DFT results

B20 MnSi [P213] by PBE -> net magnetic moment μ 0.5 μB per atom [observed: saturation moment per atom = 0.2 μB (cubic B20, single crystal, SQUID magnetometry)]
Cr2HfGe2 [P2/c] by PBE -> net magnetic moment μ 0.0 μB per atom
EuPt8NiAl2 [I41/amd] by PBE+U -> net magnetic moment μ 0.6 μB per atom
Cr₂Fe₆P₃ [Pmmn, no. 59] by PBE -> net magnetic moment μ 0.4 μB per atom
MnO₂ [P4₂nm, no. 102] by HSE06 -> net magnetic moment μ 0.0 μB per atom
MnFeCo₂Ni₄ [Pmm2, no. 25], +4.5% shear deformation between [010] and [001] by r2SCAN -> net magnetic moment μ 1.6 μB per atom
Ni₂Pd [P-6m2, no. 187] by AM05 -> net magnetic moment μ 0.6 μB per atom
MnCo₃PbGa₃ [R3, no. 146], (0001) biaxial strain, ε = -1% by PW91 -> net magnetic moment μ 0.6 μB per atom